Computed values

r2SCAN predicts that Sn substituting for In (site 3 of 3) in In3Ga2AlSb6 (P3m1) (1 in 9) has a cell length a of 4.516 Å, a c lattice constant of 22.03 Å, an average distance from the dopant site to its 4 nearest neighbors of 2.843 Å and a relative change in mean atomic volume of 0.732 %.

PBEsol predicts that In3Ga2As5 (Imm2) has a cell length a of 4.178 Å, a lattice parameter b of 20.89 Å, a c lattice constant of 5.928 Å, a mass per unit volume of 5.511 g/cm³, an average nearest-neighbor distance ⟨d<sub>NN</sub>⟩ of 2.510 Å and an average distance between Ga and its 4 nearest neighbours of 2.473 Å.

PBEsol gives O replacing N (next to 6 Zr) in HfZr<sub>3</sub>N<sub>4</sub> (Pm-3m) (1 in 16) a cell length a of 4.540 Å, an average distance from the dopant site to its 6 nearest neighbors of 2.352 Å and a relative change in mean atomic volume of 0.114 %.

r2SCAN gives RuGe (Pm-3m) a cell length a of 3.012 Å.

r2SCAN gives S replacing C (site 1 of 3) in ZrTa<sub>5</sub>C<sub>6</sub> (P-3m1) (1 in 24) a cell length a of 3.199 Å, a c lattice constant of 15.71 Å, an average distance from the dopant site to its 6 nearest neighbors of 2.463 Å and a relative change in mean atomic volume of 1.886 %.

r2SCAN gives HfZr<sub>2</sub>N<sub>3</sub> (Immm) a cell length a of 3.224 Å, a lattice parameter b of 4.558 Å, a c lattice constant of 9.699 Å, a mass per unit volume of 9.390 g/cm³, an average nearest-neighbor distance ⟨d<sub>NN</sub>⟩ of 2.258 Å and a shortest interatomic distance d<sub>min</sub> of 2.236 Å.

PBE gives O replacing N in NbMoN<sub>2</sub> (P6<sub>3</sub>/mmc) (1 in 16) a cell length a of 2.889 Å, a c lattice constant of 11.62 Å, an average distance from the dopant site to its 6 nearest neighbors of 2.251 Å and a relative change in mean atomic volume of 0.295 %.

LDA predicts that GeSiO<sub>4</sub> (P-42<sub>1</sub>m) has a cell length a of 4.269 Å, a c lattice constant of 5.555 Å, a mass per unit volume of 5.404 g/cm³, an average nearest-neighbor distance ⟨d<sub>NN</sub>⟩ of 1.787 Å and a shortest interatomic distance d<sub>min</sub> of 1.771 Å.

PBE+D3(BJ) gives Te replacing Se in Sb<sub>2</sub>SSeI<sub>2</sub> (Pmc2<sub>1</sub>) (1 in 4) a cell length a of 4.095 Å, a lattice parameter b of 10.34 Å, a c lattice constant of 8.608 Å, an average distance from the dopant site to its 3 nearest neighbors of 2.906 Å and a relative change in mean atomic volume of 1.792 %.

rVV10 gives Si substituting for Bi (site 7 of 8) in Bi4S3Se3 (Pm) (1 in 16) a cell length a of 11.28 Å, a lattice parameter b of 4.155 Å, a c lattice constant of 11.99 Å, an average distance from the dopant site to its 7 nearest neighbors of 2.866 Å and a relative change in mean atomic volume of 1.087 %.

As measured, RbSmS2 (R-3m) has a = 4.141, c = 22.86 Å (α-NaFeO2 type, X-ray diffraction). PBEsol predicts that RbSmS<sub>2</sub> (R-3m) has a cell length a of 4.136 Å, a c lattice constant of 22.50 Å, a mass per unit volume of 4.483 g/cm³, an average nearest-neighbor distance ⟨d<sub>NN</sub>⟩ of 2.924 Å and a shortest interatomic distance d<sub>min</sub> of 2.793 Å.

PBEsol predicts that RbKNb<sub>2</sub>O<sub>6</sub> (Amm2) has a cell length a of 3.983 Å, a lattice parameter b of 7.966 Å and a c lattice constant of 8.249 Å.

PBE+D3(BJ) predicts that Bi<sub>2</sub>Sb<sub>2</sub>Se<sub>3</sub>Te<sub>3</sub> (Cm) has a cell length a of 19.66 Å, a lattice parameter b of 4.206 Å, a c lattice constant of 7.283 Å, a mass per unit volume of 7.121 g/cm³, an average nearest-neighbor distance ⟨d<sub>NN</sub>⟩ of 2.922 Å and a conventional unit-cell parameter β of 97.13 degrees.

PBEsol predicts that Ga substituting for Pb in PbF2 (Immm) (under +1.6% of biaxial strain in the (110) plane, 1 in 8) has a cell length a of 4.077 Å, a lattice parameter b of 4.234 Å, a c lattice constant of 5.987 Å, an average distance from the dopant site to its 8 nearest neighbors of 2.576 Å and a relative change in mean atomic volume of -0.263 %.

PBEsol gives N replacing S (site 1 of 2) in Pb<sub>4</sub>S<sub>3</sub>Se (P4/mmm) (1 in 12) a cell length a of 4.177 Å, a c lattice constant of 11.87 Å, an average distance from the dopant site to its 6 nearest neighbors of 2.729 Å and a relative change in mean atomic volume of -1.754 %.

In experiments on TiO2 (C2/m), a = 12.197, b = 3.754, c = 6.535 Å (on the paper's own axes) and the density is 3.73 g/cm³ (TiO2(B), monoclinic). PBE gives titanium(IV) oxide(B) a cell length a of 12.26 Å, a lattice parameter b of 3.752 Å, a c lattice constant of 6.614 Å, a mass per unit volume of 3.647 g/cm³, an average nearest-neighbor distance ⟨d<sub>NN</sub>⟩ of 1.860 Å and a conventional unit-cell parameter β of 107.0 degrees.

Measurements on MoTe2 (P21/m) find a = 6.328, b = 3.475, c = 13.861 Å (1T' monoclinic, single crystal, synchrotron XRD, on the paper's own axes) and a density of 7.67 g/cm³ (β, monoclinic). PBE+D3(BJ) gives molybdenum(IV) telluride (MoTe<sub>2</sub>) (P2<sub>1</sub>/m) a cell length a of 6.336 Å, a lattice parameter b of 3.468 Å, a c lattice constant of 13.28 Å, a mass per unit volume of 8.016 g/cm³, an average nearest-neighbor distance ⟨d<sub>NN</sub>⟩ of 2.729 Å and a conventional unit-cell parameter β of 94.21 degrees.

r2SCAN predicts that Ga replacing Si (site 2 of 5) in SnSi<sub>5</sub> (P3m1) (5% Ga) has a cell length a of 3.966 Å, a c lattice constant of 9.860 Å, an average distance from the dopant site to its 4 nearest neighbors of 2.416 Å and a relative change in mean atomic volume of 0.274 %.

PBEsol predicts that Ta replacing Nb in a sheet of NbWS<sub>4</sub> (1 in 6) has a cell length a of 3.234 Å, a lattice parameter b of 5.616 Å, a thickness d from the bottommost to the topmost atom of 3.126 Å, an average distance from the dopant site to its 6 nearest neighbors of 2.441 Å and a per-atom area change ΔA/A<sub>0</sub> of -0.034 %.

PBEsol predicts that Ga<sub>2</sub>AlSb<sub>3</sub> (P3m1) has a cell length a of 4.317 Å and a c lattice constant of 21.35 Å.

LDA predicts that H replacing O (next to 2 Fe) in barium iron tantalate (Ba<sub>2</sub>FeTaO<sub>6</sub>) (P4/mmm) (4.17% H) has a cell length a of 3.968 Å, a c lattice constant of 7.981 Å, an average distance from the dopant site to its 2 nearest neighbors of 2.051 Å and a relative change in mean atomic volume of -0.051 %.

PBE gives LaY<sub>2</sub>LuO<sub>6</sub> (P3m1) a cell length a of 3.718 Å and a c lattice constant of 11.86 Å.

As measured, BiSb (R-3m) has a density of 8.392 g/cm³ (284.15 K, specific gravity of Bi-Sb alloy). PBE gives BiSb (R3m) a cell length a of 4.489 Å, a c lattice constant of 11.83 Å, a mass per unit volume of 7.979 g/cm³, an average nearest-neighbor distance ⟨d<sub>NN</sub>⟩ of 3.031 Å and a shortest interatomic distance d<sub>min</sub> of 3.031 Å.

rev-vdW-DF2 gives CoCrS<sub>2</sub>Br<sub>2</sub> (Pmm2) a cell length a of 3.448 Å, a lattice parameter b of 4.570 Å, a c lattice constant of 7.921 Å, a mass per unit volume of 4.455 g/cm³, an average nearest-neighbor distance ⟨d<sub>NN</sub>⟩ of 2.347 Å and a mean spacing of neighbouring layers of 7.921 Å.